Simulation summary

Formula & Symmetry & Case & Functional & Remark & Result & experiment \\
\hline
Ag3Ge5P6 & I-43m & - & DD-r2SCANH with spin-orbit coupling & - & calculated E$_{gap}$ 0.9 eV & band gap = 0.76 eV (single crystal, p-type) \\
(011) Nd$_{3}$Cu$_{4}$Ge$_{4}$ surface & #71 & - & DFT-r2SCAN & - & surface energy σ 1.2 J/m^2 & - \\
K$_{2}$MgHfO$_{4}$ & #10 & - & DFT-r2SCAN & - & cell volume per atom 14 A^3/atom & - \\
GdMgNi$_{3}$B & #191 & - & r2SCAN+rVV10 & - & bulk modulus B 122 GPa & - \\
PbMg14FeSi8O32 & P-1 & - & r2SCAN+U & - & formation enthalpy -3.0 eV per atom & - \\
InTe$_{5}$ & #8 & - & the RPA on formation and cohesion (on r2SCAN's orbitals) & - & RPA formation energy -0.04 eV per atom; RPA cohesive energy 2.30 eV per atom & - \\
Mg$_{2}$SnS$_{4}$ & #62 & - & r2SCAN+rVV10 & - & mass density 3.25 g/cm3; signed distance to the hull of all other phases (positive above) 20 meV/atom; cohesion energy 3.95 eV per atom & density = 3.237 g/cm³ (orthorhombic, single crystal, calculated from X-ray cell) \\
La$_{2}$BeGa$_{2}$O$_{7}$ & #113 & - & DFT-HSE06 & - & cell volume per atom 13 A^3/atom & - \\
Li$_{2}$TaNbO$_{6}$ & #146 & O monovacancy (V$_\text{O}$) & r2SCAN, against HSE06's band edges & - & E$_{C}$ − E$_{D}$ of the O vacancy 0.71 eV; deepest defect level measured from the nearest band edge 0.93 eV & - \\
HfNb$_{3}$C$_{4}$ & #221 & Si interstitial defect (Si$_\text{i}$) & DFT-r2SCAN & sensitive to the k-mesh & binding energy of a single interstitial Si atom -5.78 eV & - \\
IrSb$_{2}$C$_{3}$O$_{3}$F$_{13}$ & #2 & - & r2SCAN+rVV10 & - & shear modulus μ 7 GPa; Young's modulus 17 GPa & - \\
Ag4Zn7In4SnTe16 & I-4 & - & DFT-HSE06 & - & calculated E$_{gap}$ 0.4 eV & - \\
Sc$_{2}$SeS$_{2}$ & #70 & - & DFT-r2SCAN & - & magnetic moment 0.0 μ_B/atom & - \\
tetragonal tin(II) fluoride & - & - & HSE06+D3 & - & cell volume per atom 18 A^3/atom & SnF2 (P212121): volume = 18.11 Å³/atom (diffraction) \\
Ti6Ge5 & Ibam & (101) surface & DFT-PBEsol & - & surface energy σ 1.9 J/m^2 & - \\
Ca$_{2}$CuZn$_{2}$P$_{3}$ & #194 & - & DFT-r2SCAN & - & mass density 4.07 g/cm3; signed distance to the hull of all other phases (positive above) -1 meV/atom; cohesion energy 3.55 eV per atom & - \\
(131) Pu$_{2}$Al$_{3}$Si$_{4}$ surface & #64 & - & DFT-r2SCAN & - & work function 4.1 eV & - \\
Sb$_{4}$O$_{4}$Se$_{3}$ & #38 & - & DFT-r2SCAN & - & mass density 6.25 g/cm3; signed distance to the hull of all other phases (positive above) 223 meV/atom; cohesion energy 3.37 eV per atom & - \\
(201) HfZr$_{5}$N$_{5}$ surface & #12 & - & DFT-r2SCAN & - & work function 2.6 eV & - \\
ZrGe2O6 & P-31m & - & DD-r2SCANH with spin-orbit coupling & - & calculated E$_{gap}$ 6.3 eV & - \\
AgCuAl2Te4 & I-4 & - & the study of doping limits (r2SCAN, against HSE06's band edges) & - & n-type pinning energy below the CBM 1.15 eV; Fermi-level limit for hole doping, measured upward from the top of the valence band -0.16 eV & - \\
Sr5Nb5O17 & Immm & neutral O vacancy, O-rich & DFT-r2SCAN & - & defect formation enthalpy ΔH$_{f}$ 5.8 eV & - \\
LiIr2O6 & P321 & - & DFT-r2SCAN & - & bulk modulus B 210 GPa & - \\
alpha-YbAlB$_{4}$ & - & - & DFT-PBEsol & - & formation enthalpy -0.5 eV per atom & - \\